Calculated properties

Rb$_{2}$GeClBr$_{3}$ (Immm)
functional: PBEsol
volume: 33.9 Å³ per atom

Zr$_{5}$Zn (P4/mmm)
functional: PET-MAD-S 1.6 (machine-learned potential)
volume: 21.9 Å³ per atom

Co$_{3}$Cu$_{4}$Ni (Pm)
functional: EAM (force field)
volume: 11.4 Å³ per atom

HfTaMn$_{2}$ (Fm-3m)
functional: SevenNet-l3i5 (machine-learned potential)
volume: 15.1 Å³ per atom

Nb3Hg2 (I4/mmm)
functional: BEEF-vdW
volume: 20.1 Å³ per atom

LaFeCuAl$_{5}$ (C2)
functional: SevenNet-l3i5 (machine-learned potential)
volume: 17.5 Å³ per atom

Pd6TeS5 (R32)
functional: PBEsol
volume: 16.7 Å³ per atom

ordered CuAl$_{0.5}$Ga$_{0.5}$S$_{2}$ (C2)
functional: r2SCAN
volume: 18.5 Å³ per atom

PbTiO$_{3}$ (P2$_{1}$/m)
functional: HSE06+D3
volume: 13.7 Å³ per atom
experiment: PbTiO3 (P4mm): volume = 12.63 Å³/atom (diffraction)

ordered SbGaS$_{0.5}$Te$_{0.5}$Se$_{2}$ (Cm)
functional: rev-vdW-DF2
volume: 25.7 Å³ per atom

CdZnTe2 (I-42d)
functional: HSE06
volume: 32.0 Å³ per atom

Al$_{2}$SnSi$_{3}$O$_{11}$ (P1)
functional: r2SCAN+D3(BJ)
volume: 13.2 Å³ per atom

ordered Ba$_{1.5}$Sr$_{0.5}$PdAg$_{3}$Ga$_{4}$ (Fmm2)
functional: PBEsol
volume: 21.8 Å³ per atom

ordered MnBr$_{0.25}$Cl$_{0.25}$I$_{2.5}$ (Imm2)
functional: rev-vdW-DF2
volume: 32.4 Å³ per atom

Al$_{2}$Te$_{3}$ (Cc)
functional: PBEsol
volume: 31.1 Å³ per atom

WRh (P4/mmm)
functional: PET-OMAD-S (machine-learned potential)
volume: 14.4 Å³ per atom

Cu$_{4}$Pt$_{4}$Au (Imm2)
functional: EAM (force field)
volume: 13.4 Å³ per atom

HfNiSi$_{2}$ (P2$_{1}$/m)
functional: HSE06
volume: 14.2 Å³ per atom

ZnInGaSe$_{2}$Te$_{2}$ (C2)
functional: PBEsol
volume: 28.3 Å³ per atom

ordered Zn$_{2}$PBr$_{0.5}$Cl$_{0.5}$ (I-4)
functional: PBEsol
volume: 22.1 Å³ per atom

SrBeAsH (P3m1)
functional: PBEsol
volume: 15.8 Å³ per atom

Hf$_{3}$S$_{5}$Te (P31m)
functional: HSE06+D3
volume: 24.6 Å³ per atom

RbSiH$_{3}$ (P2$_{1}$/m)
functional: r2SCAN+D3(BJ)
volume: 17.6 Å³ per atom

In$_{3}$SeF$_{7}$ (P3m1)
functional: r2SCAN+D3(BJ)
volume: 21.0 Å³ per atom